First-principles data

## S [C2/c], at 6 GPa
PBEsol+D3 results
theoretical energy band gap: 1.60 eV
experiment: S (native sulfur, Fddd) at ambient pressure: band gap 2.6 eV (approximate)

## orthorhombic Mg2Cd3S3Se2 [Imm2, No. 44], -0.5% uniaxial strain along [001]
PBEsol0 results
theoretical energy band gap: 2.91 eV

## Ga5AlP3As3 [P3m1]
HSE06 hybrid DFT results
theoretical energy band gap: 1.84 eV

## Fe2P-type Pt2Ge [P-62m]
HSE06 hybrid DFT results
theoretical energy band gap: 0.00 eV

## tetragonal Ba6SnSiO2 [P4/mmm, No. 123]
B1WC results
theoretical energy band gap: 0.00 eV

## A15 V3Ge [Pm-3n, No. 223], +5.4% shear strain between [110] and [001]
r2SCAN meta-GGA results
theoretical energy band gap: 0.00 eV
experiment: unstrained V3Ge (Pm-3n): band gap 0 eV (a metal, no gap)

## orthorhombic InCdBi [Pnma, No. 62]
r2SCAN meta-GGA results
theoretical energy band gap: 0.00 eV

## Hf4InGa [Cmmm], +1.2% uniaxial strain along [010]
rSCAN results
theoretical energy band gap: 0.00 eV

## tetragonal MgCd2Hg2Se5 [I-4m2, No. 119], +1.6% biaxial strain in the (001) plane
MS-PBEl results
theoretical energy band gap: 0.38 eV

## tetragonal Cs2BaSrTe2F2 [P4mm, No. 99], at 4.5 GPa
GW (G0W0 from HSE06) results
theoretical energy band gap: 2.60 eV

## cubic yttrium hexaboride (YB6) [Pm-3m, No. 221], +1% biaxial strain in the (110) plane
MVS results
theoretical energy band gap: 0.00 eV

## tetragonal MgPd6Ga [P4/mmm, No. 123]
r2SCAN meta-GGA results
theoretical energy band gap: 0.00 eV